Task: estimate the DFT (PBEsol) result for MgGa2Te4 (I422) (at 4 GPa).
Answer: volume 25.9 Å³ per atom

Task: estimate the vdW-DF2 result for Ni4 Pd1 Ti1 (F-43m, No. 216).
Answer: volume 13.2 Å³ per atom

Q: What does r2SCAN meta-GGA give for Al3 Co2 Mn1 (I4/mmm, No. 139) (remark: doubtful)?
A: The volume is 12.1 Å³ per atom.

Q: What does PET-OMat-S (machine-learned potential) give for ordered Mg0.25Cd0.75Te (I-42m, No. 121) ((110) plane strained biaxially by -0.75%)?
A: The volume is 35.6 Å³ per atom.

Q: What does r2SCAN+D3(BJ) give for C4H12Br4FeAs (F-43m, No. 216)?
A: The volume is 15.2 Å³ per atom.

Q: What does HSEsol+SOC give for Hf1 La2 Pt4 Sc2 Zr1 (C222, No. 21)?
A: The volume is 22.4 Å³ per atom.

Q: What does rev-vdW-DF2 give for C1 Se2 (R-3c, No. 167)?
A: The volume is 28.9 Å³ per atom.

Q: What does DFT (PBEsol) give for Ge1 Sc2 Te1 (I-42d, No. 122)?
A: The volume is 31.0 Å³ per atom.

Task: estimate the r2SCAN meta-GGA result for Mg2PbCl6 (P-31m).
Answer: volume 25.1 Å³ per atom

Q: What does DFT (PBEsol) give for HfZrV4 (Cm)?
A: The volume is 15.8 Å³ per atom.

Task: estimate the r2SCAN meta-GGA result for Ba2 Li1 Na1 Nb4 O12 (I4/mmm, No. 139) (P = 6 GPa).
Answer: volume 12.5 Å³ per atom

Task: estimate the rev-vdW-DF2 result for Pt4 S3 Se7 Ti1 (P3m1, No. 156).
Answer: volume 20.3 Å³ per atom

Q: What does PET-OMat-S (machine-learned potential) give for Co4 Ni3 Pt1 (Pmm2, No. 25)?
A: The volume is 11.5 Å³ per atom.

Task: estimate the r2SCAN meta-GGA result for Rh1 Ti1 (P4/mmm, No. 123).
Answer: volume 14.8 Å³ per atom
When Rh1 Ti1 (P4/mmm) is measured, the volume is 14.95 Å³/atom (diffraction).

Q: What does vdW-DF-cx give for ordered Sn0.25Ge0.75 (Imm2, No. 44)?
A: The volume is 26.7 Å³ per atom.

Task: estimate the PET-OMat-S (machine-learned potential) result for Bi1 Te1 U1 (P4/nmm, No. 129) ((001) plane strained biaxially by +2%).
Answer: volume 30.7 Å³ per atom

Task: estimate the DFT (PBEsol) result for Ag1 Au4 Cu3 Hf4 Mg4 (P-43m, No. 215).
Answer: volume 17.1 Å³ per atom

Task: estimate the r2SCAN+D3(BJ) result for Au1 F1 O2 (C2221, No. 20).
Answer: volume 13.6 Å³ per atom

Task: estimate the DFT (PBEsol) result for LiH3N3C3O3Cl (R3m, No. 160).
Answer: volume 11.7 Å³ per atom
In experiments on it, the volume is 11.57 Å³/atom (298 K, diffraction).

Task: estimate the BEEF-vdW result for Ge2 Pd2 U1 (I4/mmm, No. 139).
Answer: volume 18.9 Å³ per atom

Task: estimate the r2SCAN meta-GGA result for Al2 Ti2 W1 (C2/m, No. 12) ((001) plane strained biaxially by -1.2%).
Answer: volume 15.7 Å³ per atom

Q: What does rev-vdW-DF2 give for Ge3Cl4Br2 (P-3m1)?
A: The volume is 26.9 Å³ per atom.

Q: What does PET-OMAD-S (machine-learned potential) give for Ca4AgAuO6 (Cmcm) (at 20 GPa)?
A: The volume is 11.5 Å³ per atom.

Task: estimate the SevenNet-l3i5 (machine-learned potential) result for CsCl-type CoSi.
Answer: volume 10.8 Å³ per atom